DFT results

| compound | symmetry | system | functional | average volume per atom [Å³/atom] | experiment |
|---|---|---|---|---|---|
| ordered W0.5Mo0.5SSe | #187 | - | PBE+D3(BJ) | 19 | - |
| L12 FeNi3 | - | +1% biaxial strain in the (001) plane | MACE-MPA-0 (machine-learned potential) | 11 | unstrained FeNi3 (Pm-3m): volume = 11.14 Å³/atom (diffraction) |
| Ga8SnGeO16 | P-1 | -1% biaxial strain in the (010) plane | MACE-MPA-0+D3(BJ) (machine-learned potential) | 11 | - |
| ordered InSb0.25As0.5P0.25 | #111 | - | GFN1-xTB (tight binding) | 29 | - |
| In2CTe | #160 | - | GGA-PBE | 25 | - |
| MoTi | #65 | - | PET-OMat-S (machine-learned potential) | 16 | - |
| VMgAsO6 | #8 | +0.75% uniaxial strain along [001] | r²SCAN | 12 | - |
| Sc2InBN4 | Cmmm | - | SevenNet-0 (machine-learned potential) | 11 | - |